| Formula | Symmetry | experiment | Theory | Bulk modulus [GPa] |
|---|---|---|---|---|
| HfO2 | Pbca | bulk modulus 220 GPa (at room temperature, by x-ray diffraction under pressure) | r2SCAN | 200 |
| Na2MoO3 | P-1 | - | r2SCAN+U | 98 |
| ThB2C2 | P4/mbm | - | r2SCAN | 205 |
| Zr2CeN4 | Pnma | - | r2SCAN | 187 |
| CoYbGe2 | Cmcm | - | r2SCAN | 100 |
| LiZn5Ti12O30 | Cm | - | r2SCAN | 166 |
| fluorite-type CoF2 | - | CoF2 (P42/mnm): bulk modulus 102 GPa | r2SCAN+U | 139 |
| BiNa2KTe3 | P213 | - | r2SCAN | 16 |